DFT results

Sn3GeSe8 (C2); r2SCAN; static dielectric constant: 9.7
B₃N₂P (I4̄m2); r2SCAN; volume: 7.7 Å³ per atom
MoPt₆Zn (P4/mmm); LDA (remark: doubtful: it includes the strain energy of another functional's geometry); formation energy: -0.34 eV per atom
Co₂AuCu (P4/mmm); PET-OMat-S (machine-learned potential) (remark: without LO-TO splitting); highest zone-center phonon frequency: 226 cm⁻¹
Al₅N₂P₂As (Imm2); MACE-MPA-0 (machine-learned potential) (remark: doubtful: it relaxed to a cell whose proportions differ from the given one's by over 8%); elastic Debye temperature: 474.7 K
AgH₃N₃C₃O₃Cl (R3m); PBEsol; static dielectric constant: 5.5
Ca₂Ag₃ (P3̄m1); LDA; density of states within about 0.2 eV of the Fermi level: 0.517 states/eV per atom
HfZrMoGa (P4mm); PBEsol+DMFT; largest lasting moment of a d shell in the paramagnet: 0.088 μB; largest instantaneous moment of a d shell: 1.699 μB; mass enhancement of the quasiparticles: 1.050
PbGe₇ (P4̄m2); MACE-MPA-0 (machine-learned potential); volume: 25.4 Å³ per atom
Pd₃Cd (Pm3̄m); mTASK; density of states within about 0.2 eV of the Fermi level: 0.873 states/eV per atom
Ba₂Ag₂AsP (P6̄m2); r2SCAN; mean electron effective mass: 0.50 electron masses
NbGa (Cmcm), -1% isotropic strain within the (010) plane; r2SCAN; lattice constant a: 3.507 Å; lattice constant b: 9.996 Å; lattice constant c: 3.710 Å; density: 8.305 g/cm³; mean distance to the nearest neighbour: 2.534 Å; shortest distance from Nb to its first shell of neighbours: 2.641 Å
La2Mn2O3Te2 (I4/mmm); PBEsol; largest spin moment on one atom: 3.719 μB
In₃Al₂P₅ (I4̄m2); HSE06; theoretical smallest direct gap: 2.056 eV [observed: In3Al2P5 (alloy, P63mc): band gap 2.23 eV (nanostructure, 300 K, photoluminescence)]
Cu₂VTeS₃ (Cm); mBEEF; density of states within about 0.2 eV of the Fermi level: 0.551 states/eV per atom
Ti₆AgSn₂ (P6̄2m); BEEF-vdW; formation energy: -0.06 eV per atom